First-principles data

Compound & Space group & System & Functional & Remark & Result & measured \\
\hline
zinc rhodium oxide (ZnRh$_{2}$O$_{4}$) & Fd$\bar{3}$m, cubic & - & DFT (PBE) & - & calculated widest gap near the Fermi level 0.866 eV; calculated gap between filled and empty levels 0.866 eV & band gap = 2.2 eV (spinel, approximate value) \\
Bi$_{2}$Sb$_{2}$Se$_{3}$Te$_{3}$ & Pm, monoclinic & 2D form, thickness of 2 layers & PBE+rVV10L & doubtful & electron affinity 4.39 eV & - \\
Sc$_{2}$GaAlO$_{6}$ & R3, rhombohedral & - & DFT (PBE) & - & volume 10.6 Å³/atom & - \\
tantalum pentoxide (Ta$_{2}$O$_{5}$) & Cmmm, orthorhombic & (010) face, slab thickness = 6.5 Å & DFT (PBEsol) & - & electron affinity 3.73 eV & Ta2O5 (phase not stated): electron affinity = 3.3 eV \\
BN & P-6m2 & sheet, 5 layers & DFT-LDA & - & ionization potential 6.03 eV & - \\
Ge2Si5 & P1 & neutral Si vacancy (site 4 of 10), 28-atom cell & DFT (PBEsol) & - & mean outward shift of the defect site's first shell of neighbours -0.325 Å; largest shift of a host atom 0.471 Å & - \\
TiNbGe2 & Cmmm & - & PW91 & doubtful: it includes the strain energy of another functional's geometry & formation energy -0.32 eV/atom & - \\
wurtzite magnesium telluride & - & - & DFT (PBE) & - & volume 34.5 Å³/atom & volume = 33.00 Å³/atom (diffraction) \\
CdZnNF & P3m1, trigonal & - & SevenNet-0 (machine-learned potential) & - & formation energy -0.58 eV/atom & - \\
alpha-silicon nitride & - & Sb substituting for Si (site 2 of 2), 1 out of 12 & WC & - & net spin moment of the cell 1 μB; largest spin moment on one atom 0.296 μB & - \\
rock-salt barium telluride & Fm$\bar{3}$m, cubic & - & r²SCAN+D3(BJ) & - & volume 43.3 Å³/atom & volume = 42.62 Å³/atom (diffraction) \\
TaNb$_{2}$C$_{3}$ (001) & I4/mmm, tetragonal & slab thickness = 20.0 Å & DFT (PBE) & doubtful: it includes the strain energy of another functional's geometry & surface energy 1.43 J/m2 & - \\
Ge$_{4}$SnSiN$_{8}$ & Pm, monoclinic & - & PET-OMAD-S (machine-learned potential) & - & shear modulus (Hill average) 66.02 GPa; Young's modulus (Hill average) 171.7 GPa; highest zone-centre vibration of the computed cell 929.8 cm⁻¹; energy of mixing from Ge2SiN4 and Ge2SnN4 in the Pm structure 30.13 meV/atom & - \\
ScBi$_{2}$SbTe$_{6}$ & - & Cd substituting for Bi (site 2 of 2) in a sheet, 1 out of 4 & WC & doubtful & work function 5.14 eV & - \\
orthorhombic chromium monoboride (001) & - & slab thickness = 5.8 Å & WC & doubtful & calculated band gap 0.00 eV & bulk CrB (orthorhombic, Bf type, Cmcm): band gap = 0 eV (metallic, no gap) \\
1T-platinum diselenide & P$\bar{3}$m1, trigonal & 2D form, 1-layer slab & DFT (PBEsol) & - & electron affinity 4.30 eV & - \\
hafnium oxide (HfO$_{2}$) & P4$_{2}$/nmc, tetragonal & (100) face, slab thickness = 3.6 Å & HSE06@PBE & - & calculated smallest direct gap 5.730 eV & bulk HfO2 (phase not stated): smallest direct gap = 5.9 eV \\
K$_{2}$PtC$_{2}$ (11$\bar{2}$0) & P$\bar{3}$m1, trigonal & slab thickness = 7.6 Å & DFT-LDA & - & calculated band gap 0.44 eV & - \\
Pd2SiGe & Pmc21 & C substituting for Si, 1 in 8 & DFT (PBEsol) & - & substitution energy 4.32 eV & - \\
lead bromide (PbBr$_{2}$) & Cmce, orthorhombic & 2D form, thickness of 3 layers & rev-vdW-DF2 & - & ionization potential 7.02 eV & - \\
lanthanum diiodide (LaI$_{2}$) & I4/mmm, tetragonal & 2D form, thickness of 2 layers & r²SCAN+rVV10 & - & work function 3.91 eV & - \\
Ge$_{11}$C & P3m1, trigonal & - & PW91 & - & density of states within about 0.4 eV of the Fermi level 0.116 states/eV per atom & - \\
LaRu$_{3}$Si$_{2}$ & P6/mmm, hexagonal & - & r2SCAN meta-GGA & doubtful: it relaxed to a cell whose proportions differ from the given one's by over 8% & density of states within about 0.4 eV of the Fermi level 0.394 states/eV per atom & - \\
InGaO$_{3}$ & R32, rhombohedral & W substituting for In, 1 out of 8 & DFT (PBEsol) & - & lattice constant a 5.294 Å; lattice constant c 13.90 Å; mean distance from the doped site to its 6 nearest neighbours 2.065 Å; change in volume per atom 0.325 % & - \\